At the hybrid DFT (HSE06) level, SrScAsH2 (space group Cmcm) shows a calculated band gap of 0.3 eV.
At the hybrid DFT (HSE06) level, Ag2FeTeO6 (space group P2_1/c) shows a calculated band gap of 0.0 eV.
According to hybrid DFT (HSE06), RbTbTe4 (space group P4/nbm) (remark: 4f levels left out) has a calculated band gap of 0.7 eV.
According to hybrid DFT (HSE06), C7H4BClF3KO (space group P21/c) has a calculated band gap of 4.2 eV.
At the r2SCAN+rVV10 level, C10H10O2 (space group P-1) shows a calculated band gap of 2.4 eV.
At the hybrid DFT (HSE06) level, CuCr2O4 (space group I4_1/amd) shows a calculated band gap of 2.1 eV.
At the hybrid DFT (HSE06) level, Am2TiO3 (space group Immm) shows a calculated band gap of 0.0 eV.
At the r2SCAN+rVV10 level, HgBiAs (space group P3m1) shows a calculated band gap of 0.0 eV.
At the DFT (r2SCAN) level, MnNi3Ga2 (space group P-3m1) shows a calculated band gap of 0.0 eV.
According to hybrid DFT (HSE06), Ba2GeSe5 (space group P2_1/c) has a calculated band gap of 2.1 eV.
According to hybrid DFT (HSE06), BaZr3N4 (space group P63/mmc) has a calculated band gap of 0.0 eV.
According to DFT (r2SCAN), CuPaBO5 (space group C2/c) has a calculated band gap of 1.5 eV.
According to r2SCAN+U, CuScF5 (space group C2/c) has a calculated band gap of 3.3 eV.
At the DFT (r2SCAN) level, Sr4Pt2Zn3 (space group C2/m) shows a calculated band gap of 0.0 eV.
According to hybrid DFT (HSE06), Rb6MgBr8 (space group Fm-3m) has a calculated band gap of 5.2 eV.
When BaZnGeSe4 (Ama2) is measured, the band gap is 2.46 eV (powder). According to hybrid DFT (HSE06), BaZnGeSe4 (space group Ama2) has a calculated band gap of 2.4 eV.
At the DFT (r2SCAN) level, Ir2ZnGe (space group P4/mmm) shows a calculated band gap of 0.0 eV.
At the r2SCAN+rVV10 level, Yb4Bi3 (space group I-43d) shows a calculated band gap of 0.0 eV.
According to hybrid DFT (HSE06), AgH3F6 (space group P-1) has a calculated band gap of 2.3 eV.
According to r2SCAN+rVV10, Rb2MnTe2 (space group Ibam) has a calculated band gap of 2.6 eV.
According to hybrid DFT (HSE06), La2SeS (space group P4/mmm) has a calculated band gap of 0.0 eV.
According to hybrid DFT (HSE06), AgTeO4 (space group P-1) has a calculated band gap of 1.8 eV.
At the hybrid DFT (HSE06) level, Cu6GeMoS8 (space group P63mc) shows a calculated band gap of 1.8 eV.
According to hybrid DFT (HSE06), Cu2AuAlSe4 (space group I-42m) has a calculated band gap of 0.0 eV.